Calculated properties

## ZnPtTe2Br2 [P3m1, No. 156]
r²SCAN+rVV10 results
net moment: 0.00 μB/atom

## BaHgO2 [R-3m, No. 166]
r²SCAN+rVV10 results
density: 6.56 g/cm³
energy above competing phases: -130 meV/atom
cohesive energy: 3.94 eV/atom

## RbY2AsS2 [P-3m1, No. 164]
r²SCAN results
density: 4.18 g/cm³
energy above competing phases: 6 meV/atom
cohesive energy: 5.00 eV/atom

## RbCuCl2F [C2/c, No. 15]
HSE results
calculated band gap: 3.31 eV

## NbPd2 [Immm]
r²SCAN results
shear modulus: 80 GPa
Young's modulus: 212 GPa

## Ba2Fe2O5 (dibarium ferrite) [Imma, No. 74]
r²SCAN+U results
largest atomic moment: 3.96 μB
magnetisation: 0.00 T
lead of parallel spins over the best other order: -268 meV per magnetic atom
lab value: BaFeO2.5 (monoclinic vacancy-ordered perovskite, P21/c): ordered moment 3.8 μB (for Fe, 300 K, neutron powder diffraction)

## Cs2CdCl4 (cesium tetrachlorocadmate) [Fddd, No. 70]
GGA-PBE results
net moment: 0.00 μB/atom

## Tl4BaSnTe4 [P2/m, No. 10]
r²SCAN+rVV10 results
bulk modulus: 27 GPa